PBEsol run on Zr2Mo2CN3 [Cmmm] finished: calculated band gap = 0.0 eV
HSE06 run on SrO2 [Pna21] finished: calculated band gap = 5.7 eV
HSEsol run on TaVMoRu [#99] finished: calculated band gap = 0.0 eV
HSE06 run on BiInS3 [P21/m], -0.8% biaxial strain in the (010) plane finished: calculated band gap = 1.9 eV [experimental value: BiInS3 (Pnma): band gap 1.3 eV (film, 500 nm, optical absorption)]
LC-ωPBE run on Zn6S5Te [#156] finished: calculated band gap = 5.9 eV
HSE06 run on LaPdGa6 [P4/mmm] finished: calculated band gap = 0.0 eV
LDA run on CrB-type ScSi, uniaxially strained by -2% along [010] finished: calculated band gap = 0.0 eV [experimental value: unstrained ScSi (Cmcm): band gap 0 eV (metallic, no gap)]
PBEsol run on ScMnFeCo3 [#160] finished: calculated band gap = 0.0 eV
HSE06 run on In3AlAs2Sb2 [#25] finished: calculated band gap = 0.4 eV
HSE06 run on SrAg4In [F-43m], on the lattice of SrPt4In finished: calculated band gap = 0.0 eV
TASK run on Sr2TeBr2 [#12] finished: calculated band gap = 4.4 eV
PBEsol+DMFT run on TiCoPtCu [#216] finished: calculated band gap = 0.0 eV
MS2 run on ScHf3Ti2 [#189] finished: calculated band gap = 0.0 eV
MN12-L run on zinc-blende MgSe, (001) plane strained biaxially by +3%, remaining dimensions unchanged finished: calculated band gap = 3.0 eV [experimental value: unstrained MgSe (zinc blende, F-43m): band gap 4.05 eV (300 K)]
HSE06 run on Nb3Mo3CuAl [#25] finished: calculated band gap = 0.0 eV
r²SCAN run on ordered MgP0.5Sb1.5 [#36] finished: calculated band gap = 0.4 eV